compound  space group  case  functional  remark  result  experiment
zinc-blende beryllium telluride  -  -1% strain applied along the [001] axis  GFN1-xTB (tight binding)  -  E$_{strained}$ − E$_{unstrained}$ 0.706 meV/atom; uniaxial stress (tension positive) -1.058 GPa  -
Pt4CuAl3  P4/mmm  -  HSE06  doubtful: it includes the strain energy of another functional's geometry  ΔH$_f$ -0.98 eV per atom  -
Pd$_3$Fe  No. 166  -  HISS  -  net spin moment 1.14 μ_B/atom  Pd3Fe (Cu3Au type, Pm-3m): saturation moment per atom 1.1 μB (atomically ordered, low temperature)
ordered Sn$_{0.8}$Ge$_{0.2}$Te  No. 79  -  HISS  -  volume per atom 31.4 Å3/atom  -
Al$_2$ZnPdSr  No. 107  -  HSE06  -  calculated energy gap 0.00 eV  -
W2InGaO8  Imm2  at 3 GPa  r2SCAN  -  electronic density of states near the Fermi level (within about 0.4 eV) 0.438 states/eV per atom  -
aluminium vanadate (AlVO$_4$)  No. 63  -  PET-MAD-S 1.6 (machine-learned potential)  -  K$_0$ 121 GPa  -
BeZnS2  Pmc21  -  SG4  -  ΔH$_f$ -0.86 eV per atom  -
SnLiKS$_2$  No. 12  under an applied pressure of 1 GPa  DD-RSH-CAM  -  calculated direct band gap 3.117 eV  -
ZrTiGe$_2$As$_2$  No. 99  -  HSE06  -  electronic density of states near the Fermi level (within about 0.2 eV) 0.287 states/eV per atom; Voigt–Reuss–Hill shear modulus 83.77 GPa; Hill-averaged Young's modulus 204.8 GPa; single-crystal elastic constant C11 230.6 GPa; single-crystal elastic constant C12 78.71 GPa; single-crystal elastic constant C13 58.61 GPa  -
Mo$_2$TiN  No. 129  -  HISS  -  calculated energy gap 0.00 eV  -
ZnZrSi  No. 187  -  r2SCAN  -  electronic density of states near the Fermi level (within about 0.2 eV) 0.136 states/eV per atom; polarization-averaged intraband plasma energy 2.384 eV; intraband plasma frequency ω$_p$ (E ∥ ab) 2.280 eV; ω$_p$ ∥ c 2.579 eV; direction-averaged ρλ 47.96 10⁻¹⁶ Ω m²; ρλ figure of merit for basal-plane transport 51.46 10⁻¹⁶ Ω m²  -
rock-salt cadmium sulphide  -  +4.5% strain applied along the [001] axis  DD-RSH-CAM  -  calculated direct band gap 2.562 eV  unstrained CdS (P63mc): band gap 2.42 eV
Zr$_2$Hf$_2$P  No. 164  -  HSEsol  without LO-TO splitting  highest optical phonon frequency at Γ 394 1/cm  -
indium monotelluride (InTe)  No. 166  -  r2SCAN+D3(BJ)  -  ρ$_{calc}$ 5.574 g/cc; mean nearest-neighbor separation 2.812 Å; lattice constant a 4.325 Å; c-axis length 26.75 Å; average of the 4 shortest interatomic distances from the In site 2.830 Å  InTe (tetragonal, I4/mcm): density 6.29 g/cm³
AlWSe$_4$  No. 12  -  r2SCAN  -  volume per atom 21.7 Å3/atom  -